formula & space group & case & functional & result & measured \\
\hline
Co2UO6 & P-31m & - & r2SCAN & calculated band gap E$_{g}$ 0.64 eV & - \\
BaPb$_{3}$S$_{4}$ & No. 166 & - & r2SCAN & E$_{f}$ -1.09 eV/atom & - \\
SrAlSiH & No. 156 & - & r2SCAN & r2SCAN electronic dielectric constant 11.35 & - \\
K$_{2}$CN$_{2}$ (potassium cyanamide) & No. 12 & - & r2SCAN+rVV10 & splitting between the top two valence bands at the VBM 0.15 eV; smallest splitting between the lowest and next conduction bands near the conduction band minimum 1.18 eV; smallest direct gap between the top two valence bands near the band edge 0.07 eV & - \\
HgZn$_{2}$S$_{3}$ & No. 36 & - & HSE06 & E$_{f}$ -0.72 eV/atom & - \\
Th$_{2}$CPo & No. 166 & - & r2SCAN+rVV10 & cell volume per atom 25.6 A^3/atom & - \\
MgPd$_{2}$Si & No. 225 & - & r2SCAN & magnetic moment 0.00 Bohr magnetons per atom & - \\
rock salt strontium telluride & No. 225 & - & HSE06 & calculated min. direct gap 3.26 eV & smallest direct gap = 3.6 eV (optical spectroscopy) \\
K2CdF4 & I4/mmm & - & r2SCAN & E$_{f}$ -2.75 eV/atom & - \\
BaN$_{6}$ (barium azide) & No. 176 & wavelength: 800, thickness: 10 & PBEsol & reflectance contrast between polarisations at 800 nm 25 points & - \\
Hg4Nb3S6 & P-62m & - & r2SCAN & density 7.88 g cm⁻³; decomposition energy (negative if stable) -5 meV atom⁻¹; E$_{coh}$ per atom 3.86 eV/atom; density of states at the Fermi level 0.45 per eV per atom & - \\
NbN (niobium nitride) & No. 109 & - & r2SCAN & density 8.17 g cm⁻³; E$_{coh}$ per atom 6.91 eV/atom & NbN (phase not stated): density = 8470 kg/m³, cohesive energy = 347 kcal/mol \\
WO$_{2}$Cl$_{2}$ (tungsten dichloride dioxide) & No. 44 & - & r2SCAN+D4 & E$_{f}$ -1.81 eV/atom & WO2Cl2 (phase not stated): formation enthalpy = -791 kJ/mol (single crystal) \\
Sr$_{3}$Al$_{2}$Si$_{2}$ & No. 71 & - & r2SCAN & cell volume per atom 28.0 A^3/atom & volume = 26.64 Å³/atom (diffraction) \\
Ba2ZnMoO6 & Fm-3m & - & HSE06 & calculated band gap E$_{g}$ 3.74 eV & - \\
AgScSe$_{2}$ & No. 166 & - & r2SCAN+rVV10 & lowest optic-mode frequency ω$_{opt}$,min 55 cm⁻¹; wavenumber of the highest vibrational mode at the Brillouin zone center with TO–LO splitting 286 cm⁻¹; ν(Ag) for oscillation in unison with its own images 59 cm⁻¹ & - \\
La$_{2}$H$_{5}$ & No. 166 & wavelength: 633, thickness: 10 & r2SCAN+rVV10, from the optical spectrum & plasma frequency of the conduction electrons 2.14 eV & - \\
La$_{2}$CoAlO$_{6}$ & No. 148 & temperature: 300 & Boltzmann equation in PET-MAD, on a structure that the potential relaxed and DFT didn't & κ$_{C}$/(κ$_{P}$ + κ$_{C}$) at 300 K (phonon BTE, ML potential) 10 %; four-phonon scattering fraction for heat-carrying phonons at 300 K (BTE, MLIP) 9 %; cutoff MFP giving half of the total lattice thermal conductivity at 300 K by the BTE with a machine-learned force field 5.0 nm & - \\
BaPdSn$_{3}$ & No. 107 & - & r2SCAN & density 7.29 g cm⁻³; decomposition energy (negative if stable) -55 meV atom⁻¹; E$_{coh}$ per atom 3.86 eV/atom; density of states at the Fermi level 0.35 per eV per atom & - \\
Be$_{2}$(NO$_{2}$)F$_{5}$ & No. 5 & - & optB86b-vdW & density 2.17 g cm⁻³; decomposition energy (negative if stable) 31 meV atom⁻¹ & - \\
ZrGeO$_{4}$ (zirconium germanate) & No. 88 & - & r2SCAN & high-frequency dielectric constant ε$_{∞}$ 4.53; lowest optic-mode frequency ω$_{opt}$,min 169 cm⁻¹; wavenumber of the highest vibrational mode at the Brillouin zone center with TO–LO splitting 833 cm⁻¹; largest principal refractive index 2.15; largest principal Born effective charge of Zr 5.25 e & - \\
SnP$_{2}$S$_{6}$ & No. 146 & - & HSE06 & E$_{f}$ -0.33 eV/atom & - \\
RbICl2 & P21/c & - & r2SCAN+rVV10, averaged at 300 K & direction-averaged hole mass 2.38 m₀ & - \\
NbS2Br2 & P-1 & - & r2SCAN+D4 & cell volume per atom 24.9 A^3/atom & - \\
BiPtI & P4/nmm & - & r2SCAN+D4 & cell volume per atom 28.6 A^3/atom & - \\
BaPbW$_{2}$O$_{8}$ & No. 82 & - & at 0 K, r2SCAN & largest clamped electro-optic coefficient 6.70 pm/V; clamped (n³r)_max 51.5 pm/V; highest ratio of constant-strain n³r to relative permittivity along the field 1.92 pm/V & - \\
Sc6IrTe2 & P-62m & - & r2SCAN, from the Fermi surface & mean plasma energy ħω_p 1.82 eV & - \\
Heusler LiNi$_{2}$Ge & No. 225 & - & r2SCAN & width of the spectral range with hyperbolic behavior 0.00 eV; CIE 1976 a,b chroma 9; CIELAB L* 76; CIE a* -1; CIE 1976 colour parameter b* 9; minimum ħω_p over polarizations 6.51 eV & - \\
LuSeBr & No. 59 & - & a calculation of effective masses (r2SCAN on HSE06+D3's structure, without spin-orbit coupling) & direction-averaged hole mass 0.68 m₀; conduction-band density of states effective mass 1.01 m₀; minimum directional electron effective mass 0.44 m₀; maximum directional electron effective mass 1.12 m₀; energy separation to the next conduction band at the CBM 0.95 eV; density of states effective mass of holes m$_{dh}$ 1.74 m₀ & - \\
TiWB$_{4}$ & No. 191 & - & time-dependent r2SCAN & energy loss at the strongest EEL peak by time-dependent density functional theory 25.1 eV & - \\
Y2PSe & I41/amd & - & r2SCAN & E$_{f}$ -2.03 eV/atom & - \\
Cs$_{2}$AuOH & No. 11 & - & r2SCAN+rVV10 & magnetic moment 0.00 Bohr magnetons per atom & - \\